Simulation summary

r²SCAN+rVV10 run on cubic ZrN finished: K_0 = 269 GPa; vs measured: bulk modulus = 248 GPa
r²SCAN+rVV10 run on Pd2Se3 (R-3m, No. 166) finished: calculated density = 7.65 g cm⁻³, energy relative to competing phases = 46 meV per atom, cohesive energy E_c = 3.70 eV per atom, N(E_F) = 0.32 per eV per atom
r²SCAN+rVV10 run on GeSb4S7 (P-3m1), (10-12) surface finished: specific surface energy = 0.30 J m-2
r²SCAN+D4 run on YSe3 (Cmcm, No. 63) finished: calculated density = 5.83 g cm⁻³, energy relative to competing phases = 21 meV per atom, N(E_F) = 0.18 per eV per atom
hybrid DFT (HSE06) run on Ca2TmGaSe5 (Cmc21) (remark: 4f levels left out) finished: calculated band-gap energy = 2.32 eV
r²SCAN+rVV10 run on ZrP2 (Pnma) finished: K_0 = 134 GPa
DFT (r2SCAN) run on ordered Hg0.2Zn0.8Se0.8S0.2 (Imm2, No. 44) finished: formation enthalpy = -0.74 eV per atom
HSE06, of the electrons alone, at long wavelengths run on NdHfSbO6 (P312, No. 149) finished: birefringence δ = 0.121, RI = 1.902
DFT (PBEsol) run on Zr31TcN32 (Pm-3m, No. 221) finished: calculated density = 7.47 g cm⁻³, energy relative to competing phases = 19 meV per atom, N(E_F) = 0.30 per eV per atom
r²SCAN+rVV10 run on Ag2HgGeSe2S2(100) slab (C2, No. 5) finished: specific surface energy = 0.38 J m-2
DFT (PBEsol) run on ScHf5N4 (C2/m, No. 12) finished: calculated band-gap energy = 0.00 eV
DFT (r2SCAN) run on In2O(PO4) (P-1, No. 2), (10-2) face finished: E_vac − E_VBM = 6.55 eV
r²SCAN+rVV10 run on La2Ir2Sn (P4/mbm, No. 127) finished: magnetization M = 0.00 μB per atom
r²SCAN+rVV10 run on Gd3AsS2 (P-3m1) finished: shear modulus μ = 57 GPa, E = 142 GPa
DFT (r2SCAN) run on Sc2C (R-3m), no spin finished: atomic volume = 17.7 Å^3/atom
r²SCANh run on Hf8Si(CN2)15N2 (P1, No. 1) finished: magnetization M = 0.00 μB per atom